Compound & Space group & Case & Functional & Remark & Result & measured \\
\hline
Fr2AsP2 & Fmmm, orthorhombic & - & MN12-SX & - & calculated energy band gap 0.6 eV & - \\
Sc3Pd2Au & P4/mmm & - & r2SCAN+rVV10 & - & V/N 18 Å^3/atom & - \\
LiNaKP & R3m, rhombohedral & - & LDA & doubtful: the gap is so narrow that the bands may be inverted & harmonic average of the effective mass of holes over crystal directions 0.719 m_e & - \\
InCa2O3Cl & P4/nmm, tetragonal & - & r²SCAN & - & V/N 16 Å^3/atom & - \\
CuNi4Hf & F-43m, cubic & - & r²SCAN & - & mass per unit volume 10.83 g cm⁻³; ⟨dNN⟩ 2.470 Å; cell length a 6.637 Å; average Hf-site bond length (16 nearest neighbors) 2.784 Å & - \\
tetragonal platinous sulfide & - & (100) plane strained biaxially by -1.5% & PET-MAD-S 1.6 (machine-learned potential) & without LO-TO splitting & highest-frequency Γ mode without LO–TO splitting 496 cm⁻¹ & - \\
ordered MgSe0.5S0.5 & P4/mmm, tetragonal & superlattice period 1 + 1 & HSE06 & - & calculated energy band gap 3.1 eV & - \\
In2Rh & Fm-3m, cubic & - & PET-OMAD-S (machine-learned potential) & - & formation energy -0.3 eV atom⁻¹ & - \\
Sb4O4TeS & Cmmm, orthorhombic & - & PBEsol & without LO-TO splitting & highest-frequency Γ mode without LO–TO splitting 429 cm⁻¹ & - \\
AlGaMgSeSTe2 & P1, triclinic & +1.5% biaxial (010) strain at constant perpendicular cell length & PBEsol & without LO-TO splitting & highest-frequency Γ mode without LO–TO splitting 389 cm⁻¹ & - \\
InCd2KSe4 & I-42m, tetragonal & (001) plane strained biaxially by +1% & PBEsol & doubtful: it relaxed to a cell whose proportions differ from the given one's by over 8% & lowest q = 0 optical phonon frequency ν_opt (minus sign if imaginary) 33.15 cm⁻¹ & - \\
zinc orthogermanate (Zn2GeO4) & Imma, orthorhombic & cell parameters taken from Zn2ZrO4 & PBEsol & without LO-TO splitting & highest-frequency Γ mode without LO–TO splitting 579 cm⁻¹ & unstrained Zn2GeO4 (R-3): highest zone-centre phonon = 802 cm⁻¹ (micro-Raman) \\
VCu3SSe3 & R3m, rhombohedral & - & HSE06 & without LO-TO splitting & highest-frequency Γ mode without LO–TO splitting 444 cm⁻¹ & - \\
Ir3RbCs2S6 & Cm, monoclinic & - & PBEsol & - & Hill-averaged shear modulus GH 41.30 GPa; modulus of elasticity (Hill average) 105.1 GPa; maximum zone-centre phonon frequency ω_max of the modelled cell 374.4 cm⁻¹; energy relative to the composition-weighted average of CsIrS2 and RbIrS2 in their R3m forms 3.122 meV atom⁻¹; Poisson's ratio (Voigt–Reuss–Hill average) 0.273; polycrystalline longitudinal sound velocity 4.273 km/s & - \\
diamond (carbon) & - & (110) plane strained biaxially by +1.5% & PBEsol & - & ε(0) 6 & unstrained C (diamond, Fd-3m): static permittivity = 5.5 (298 K) \\
CoIrNi2Cu8 & I4/mmm & - & r²SCAN & - & V/N 12 Å^3/atom & - \\
Al4AgNi & P4/mmm, tetragonal & - & PBEsol & - & V/N 17 Å^3/atom & - \\
NiRu3Si2 & P-4m2, tetragonal & - & PBEsol & - & lowest q = 0 optical phonon frequency ν_opt (minus sign if imaginary) 129.2 cm⁻¹ & - \\
Zn2Si & Immm, orthorhombic & - & HISS & - & V/N 15 Å^3/atom & - \\
sodium cadmium orthophosphate (NaCdPO4) & I-4, tetragonal & (100) plane strained biaxially by +1.5% & MACE-MPA-0 (machine-learned potential) & - & strain energy per atom 1.556 meV atom⁻¹; average of the two in-plane principal stresses (tension taken as positive) 1.025 GPa & - \\
AlRh2Ti & I4/mmm, tetragonal & - & r2SCAN+SOC & - & formation energy -1.1 eV atom⁻¹ & - \\
Pt2Nb & I4/mmm, tetragonal & - & HSE06 & - & formation energy -0.9 eV atom⁻¹ & - \\
Hg5S2Se2Te & R3m, rhombohedral & - & AM05 & doubtful: it includes the strain energy of another functional's geometry & formation energy -0.2 eV atom⁻¹ & - \\
NaAgNb6O16 & C2 & - & PBEsol & - & formation energy -2.5 eV atom⁻¹ & - \\
Mo5V3 & P4/mmm, tetragonal & (001) plane strained biaxially by -1.5% & SevenNet-0 (machine-learned potential) & without LO-TO splitting & highest-frequency Γ mode without LO–TO splitting 220 cm⁻¹ & - \\
HfNi5 & Cmmm & +1.5% biaxial strain in the (100) plane & rev-vdW-DF2 & - & calculated energy band gap 0.0 eV & - \\
FeBaO3 & Pm-3m, cubic & (001) plane strained biaxially by -0.75% & HSE06 & - & V/N 12 Å^3/atom & unstrained FeBaO3 (R3m): volume = 13.08 Å³/atom (293 K, diffraction) \\
CaOs2Al3 & P4/mmm & - & TM & - & V/N 16 Å^3/atom & - \\
Ag10InSn & C2/m & - & r²SCAN & - & calculated energy band gap 0.0 eV & - \\
hafnium digermanide (HfGe2) & Fddd, orthorhombic & - & HSE06 & - & calculated energy band gap 0.0 eV & HfGe2 (Cmcm): band gap = 0 eV (a metal, no gap) \\
Cd3MnTe4 & P-43m, cubic & - & HSE06 & not the ground state & total magnetic moment per atom 0.6 μB per atom & - \\
BeMg3N2O & P4/mmm, tetragonal & - & MACE-MPA-0 (machine-learned potential) & - & V/N 10 Å^3/atom & - \\